Simulation summary

Sr2CuB2O6 (space group C2/m, no. 12); r²SCAN+U; volume: 11.8 Å³/atom; vs expt.: Sr2CuB2O6 (P21/c): volume = 12.26 Å³/atom (diffraction)
dhcp Al (space group P63/mmc, no. 194); DFT-r2SCAN; absorption of a small sphere in water (400 to 700 nm): 2.1 μm²/μm³; absorption of a small sphere in water (700 to 1350 nm): 0.66 μm²/μm³